Computed values

Crystal & Space group & System & expt. & Method & Remark & Result \\
\hline
trigonal Re2NiO8 & P-3m1, No. 164 & two-dimensional crystal, 1 ML & - & HISS & - & calculated bandgap 5.99 eV \\
tetragonal Rb2TeO4 & I4/mmm, No. 139 & neutral oxygen vacancy defect (next to 1 Te), periodic cell with 35 atoms & - & HSE06 & - & calculated largest energy gap near the Fermi level 3.253 eV; calculated energy gap between occupied and unoccupied states 3.253 eV \\
tetragonal RhMnAsO & P4/nmm, No. 129 & neutral rhodium vacancy defect, supercell size: 32 atoms, reference: pure elements & - & r²SCAN+rVV10 & doubtful: it includes the strain energy of another functional's geometry & ΔEf 2.34 eV \\
trigonal Bi2RuZr6 & P31m, No. 157 & - & - & rev-vdW-DF2 & - & density of states within about 0.4 eV of the Fermi energy 0.950 states/eV per atom \\
Ti3TaAl4 & P4/mmm & Ga substituting for Al (next to 4 Al and 8 Ti), 1 in 16 & - & PET-OMAD-S (machine-learned potential) & - & energy of substitution -0.24 eV \\
full-Heusler Co2MnSi & - & - & ordered moment = 3.57 μB (Heusler, for Mn) & r2SCAN & - & density of states within about 0.4 eV of the Fermi energy 0.297 states/eV per atom; spin polarization ratio near the Fermi energy 87.70 %; highest spin moment of any atom 3.151 Bohr magnetons \\
rhombohedral Cu3RhZr4 & R-3m, No. 166 & platinum on the rhodium site, 1/4 substitution & - & PBEsol & - & energy of substitution -0.43 eV \\
cubic InAg2Mg & Fm-3m, No. 225 & gold on the silver site, 1/16 substitution & - & HSE06 & doubtful: it includes the strain energy of another functional's geometry & energy of substitution -0.51 eV \\
CrIr5 & Amm2 & (110) surface, 6.9 Å film & - & r2SCAN & doubtful & net magnetization 0.24 Bohr magnetons per atom \\
orthorhombic V2Zn3O8 & Cmce, No. 64 & lead on the vanadium site, 1/4 substitution & undoped V2Zn3O8 (Cmce): band gap = 2.96 eV (powder, UV-vis absorption edge with integrating sphere) & HSE06 & - & calculated largest energy gap near the Fermi level 2.283 eV; calculated energy gap between occupied and unoccupied states 0.000 eV; net spin magnetic moment per cell 1 Bohr magnetons; highest spin moment of any atom 0.230 Bohr magnetons \\
tetragonal Mg2NF & I41/amd, No. 141 & phosphorus on the nitrogen site, 1/10 substitution & - & r2SCAN & - & energy of substitution 2.50 eV \\
(1 1 0)-oriented tetragonal Co4Rh surface & I4/mmm, No. 139 & film 3.6 angstroms in thickness & - & HSE06 & doubtful: the cells may be in different spin or electronic states, so their differences needn't come from the stated change & E_vac − EF 4.32 eV \\
tetragonal Pt3W & I4/mmm, No. 139 & - & - & r2SCAN & - & density of states within about 0.4 eV of the Fermi energy 0.625 states/eV per atom \\
(1 0 1)-oriented tetragonal GaPtSi surface & P4/nmm, No. 129 & film 10.1 angstroms in thickness & - & LDA & doubtful & density of states within about 0.2 eV of the Fermi energy 0.467 states/eV per atom \\
tetragonal Pd3Mo2 & I4/mmm, No. 139 & - & - & MEAM (force field) & doubtful: it relaxed to a cell whose proportions differ from the given one's by over 8% & wavenumber of the lowest-lying optical phonon at the Brillouin zone centre (negative if imaginary) 81.97 1/cm \\
rhombohedral V2CGe & R3m, No. 160 & neutral vanadium vacancy defect (site 1 of 2), periodic cell with 28 atoms & - & r2SCAN & - & density of states within about 0.4 eV of the Fermi energy 0.559 states/eV per atom \\